[r2SCAN] GaAgI₄ (No. 82): volumetric mass density = 4.60 g/cm³, energy relative to the most stable decomposition products = -33 meV/atom, cohesive energy per atom = 2.31 eV atom⁻¹
[HSE06] CAsOF₇ (No. 8): calculated E_g = 7.74 eV
[Meep, on r2SCAN+rVV10 with the gap of HSE06] Hg₃As₄O₈ (No. 14): WGP extinction ratio at 193 nm = 30.4 dB, TM transmittance of the wire-grid polarizer at 193 nm = 31 %
[r2SCAN+U] Cr₂Y₂O₇ (No. 88): formation enthalpy = -2.95 eV atom⁻¹
[r2SCAN] Sn4MoO11 (P-1): formation enthalpy = -1.89 eV atom⁻¹
[r2SCAN+rVV10] Ga5Al3Se12 (R3m): net spin moment = 0.00 μB per atom
[r2SCAN+rVV10] NbKTe₂ (No. 160): net spin moment = 0.00 μB per atom
[r2SCAN] ordered Sr₀.₅Ca₀.₅Ga₂ (No. 191): modulus of elasticity in shear = 36 GPa, Young's modulus = 88 GPa
[AMSET without the carriers' screening of phonons (r2SCAN's bands fitted to HSE06's, with spin-orbit coupling)] MgTe8 (C2), temperature: 600, bands: hse06, carriers: holes, doping: 19: thermoelectric power from AMSET for 10¹⁹ holes/cm³ at 600 K = 413 μV/K
[HSE06+D3] ordered Mg₀.₅Cd₀.₅Cl₂ (No. 10), temperature: 300: highest principal lattice thermal conductivity at 300 K from the Peierls–Boltzmann equation with the HSE06 hybrid functional = 4.15 W/m·K, Tr(κ_L)/3 of the isotope-pure crystal at 300 K from the phonon Boltzmann equation with HSE06 = 2.80 W/m·K, τ_4ph⁻¹/τ_tot⁻¹ for heat-carrying phonons at T = 300 K (HSE06, Boltzmann equation) = 10.0 %, phonon mean free path at 50% cumulative lattice thermal conductivity at 300 K (BTE, HSE06) = 22.9 nm, BTE-calculated a-axis lattice thermal conductivity κ_L at T = 300 K at the HSE06 level = 3.13 W/m·K, phononic thermal conductivity κ_ph parallel to the crystallographic b axis at 300 K from the BTE at the HSE06 level = 4.15 W/m·K
[r2SCAN] Hg₂K (No. 191): cell volume per atom = 31.0 Å³ per atom [expt.: Hg2K (Imma): volume = 30.55 Å³/atom (diffraction)]
[r2SCAN] Sn₃In₄Hg₂ (No. 139), (114) slab: surface energy per unit area = 0.33 J m-2